{"formula": "Te (tellurium)", "sg": "P3121, #152", "case": "P = 2 GPa", "xc": "r²SCAN", "atomic volume [Å^3/atom]": 33, "experimental value": "Te (P3121) at ambient pressure: volume 33.94 Å³/atom (diffraction)"}
{"formula": "ordered Ge1.5Si1.5C", "sg": "Pmm2, #25", "xc": "HISS", "atomic volume [Å^3/atom]": 16}
{"formula": "VMoN2", "sg": "P-3m1", "xc": "LAK", "density of states N(E) averaged over approximately EF ± 0.2 eV [states/eV per atom]": 0.506, "mean carrier speed at the Fermi energy [10⁵ m/s]": 4.660}
{"formula": "Ti3MoN4", "sg": "P-6m2, #187", "xc": "HSE06", "minimum optical phonon frequency ω_min at the Γ point (imaginary modes negative) [cm-1]": 238.7}